W6Mo (I4/mmm) was studied in hybrid DFT (HSE06) (remark: doubtful: it includes the strain energy of another functional's geometry), where its formation energy per atom equals 0.00 eV/atom. Si1 Ti1 (Cmcm, orthorhombic) was studied in vdW-DF2, where its formation energy per atom equals -0.47 eV/atom. As measured, Si1 Ti1 (orthorhombic, Pnma) has a formation enthalpy of -39.2 kcal/mol, or -0.85 eV/atom. Zr6MoWN12 (Cm) was studied in DFT (r2SCAN), where its formation energy per atom equals -1.45 eV/atom. B2 Ir1 (Pmmn, orthorhombic) was studied in PET-OMat-S (machine-learned potential), where its formation energy per atom equals -0.09 eV/atom. Lu1 N3 W1 (C2/c, monoclinic) was studied in DFT (PBEsol), where its formation energy per atom equals -1.05 eV/atom. Ag1 S3 Sc1 Sn1 (Cmcm, orthorhombic) was studied in DFT (PBEsol), where its formation energy per atom equals -0.98 eV/atom. Ca4 F1 H7 (P-43m, cubic) was studied in DFT (PBEsol), where its formation energy per atom equals -1.00 eV/atom. Within PET-OMat-S (machine-learned potential), RhNbSe2Te2 (Pm) (remark: doubtful: it includes the strain energy of another functional's geometry) is found to have a formation energy per atom of -0.53 eV/atom. Within hybrid DFT (HSE06), In2 Se3 Zr1 (P21/m, monoclinic) (remark: doubtful: it includes the strain energy of another functional's geometry) is found to have a formation energy per atom of -0.94 eV/atom. Within WC, Be1 Cd1 Te3 Zn1 (P3m1, trigonal) (remark: doubtful: it includes the strain energy of another functional's geometry) is found to have a formation energy per atom of -0.32 eV/atom. Cu3 Ir1 (P4/nmm, tetragonal) was studied in DFT (r2SCAN), where its formation energy per atom equals 0.04 eV/atom. Al2 In1 N1 P2 (Imm2, orthorhombic) was studied in vdW-DF2 (remark: doubtful: it includes the strain energy of another functional's geometry), where its formation energy per atom equals -0.68 eV/atom. Ba4 Se3 Te1 (Im-3m, cubic) was studied in hybrid DFT (HSE06), where its formation energy per atom equals -2.02 eV/atom. Ca2 N2 Zn1 (I4/mmm, tetragonal) was studied in TPSS (remark: doubtful: it includes the strain energy of another functional's geometry), where its formation energy per atom equals -0.72 eV/atom. As measured, it has a formation enthalpy of -379 kJ/mol (298 K, calorimetry). Be2 S1 Se4 Zn3 (Imm2, orthorhombic) was studied in PET-OMat-S (machine-learned potential), where its formation energy per atom equals -0.75 eV/atom. Ga1 Pt5 Zn4 (P4/mmm, tetragonal) was studied in rev-vdW-DF2 (remark: doubtful: it includes the strain energy of another functional's geometry), where its formation energy per atom equals -0.53 eV/atom. Ca3AuIn3SiGe (P-6) was studied in optB86b-vdW (remark: doubtful: it includes the strain energy of another functional's geometry), where its formation energy per atom equals -0.58 eV/atom. Within rev-vdW-DF2, MoOBrCl3 (P1) is found to have a formation energy per atom of -1.22 eV/atom. C1 N6 Nb4 Ta3 (I4mm, tetragonal) was studied in DFT-LDA, where its formation energy per atom equals -1.30 eV/atom. Hf3 N1 Ti1 (Amm2, orthorhombic) was studied in hybrid DFT (HSE06) (remark: doubtful: it includes the strain energy of another functional's geometry), where its formation energy per atom equals -0.76 eV/atom. A two-dimensional structure of Bi1 F1 Se2 Sr1 (P4/nmm, tetragonal) (1 layer) was studied in rVV10, where its formation energy per atom equals -1.76 eV/atom. Within DFT-LDA, N6 Sc1 Zr5 (C2/m, monoclinic) (remark: doubtful: it includes the strain energy of another functional's geometry) is found to have a formation energy per atom of -2.30 eV/atom. C2 N4 Si1 (Pn-3m, cubic) was studied in MS0, where its formation energy per atom equals -0.15 eV/atom. Within hybrid DFT (HSE06), Ag3 Sb1 Sn1 (P21/m, monoclinic) is found to have a formation energy per atom of 0.07 eV/atom. Within BEEF-vdW, a two-dimensional structure of Fe2 Ni1 Te2 (Ibam, orthorhombic) (1 layer) (remark: doubtful: it includes the strain energy of another functional's geometry) is found to have a formation energy per atom of 0.01 eV/atom. Within TM, Ti4 W1 (P21/m, monoclinic) (remark: doubtful: it includes the strain energy of another functional's geometry) is found to have a formation energy per atom of 0.06 eV/atom. Nb1 W1 (Amm2, orthorhombic) was studied in DFT (r2SCAN), where its formation energy per atom equals -0.04 eV/atom. AgSbS (Pnma) was studied in DFT (r2SCAN), where its formation energy per atom equals -0.15 eV/atom. Within rVV10, Bi2 Sb4 Se1 Te8 (C2/m, monoclinic) is found to have a formation energy per atom of -0.17 eV/atom. Within hybrid DFT (HSE06), Co1 Rh1 Sn1 Zn1 (F-43m, cubic) (remark: doubtful: it includes the strain energy of another functional's geometry) is found to have a formation energy per atom of -0.39 eV/atom. Hf1 S1 Se1 (Cm, monoclinic) was studied in rVV10, where its formation energy per atom equals -1.48 eV/atom. Al2 Ga4 P1 Sb5 (R3, rhombohedral) was studied in DFT (r2SCAN), where its formation energy per atom equals -0.24 eV/atom.